| Crystal | Space group | Theory | Volume per atom [Å^3/atom] | expt. |
|---|---|---|---|---|
| α-zinc diphosphide | P4_32_12, tetragonal | DFT (r2SCAN) | 19.6 | volume 19.99 Å³/atom (diffraction) |
| VBO4 | I4_1/amd, tetragonal | DFT (r2SCAN) | 7.9 | - |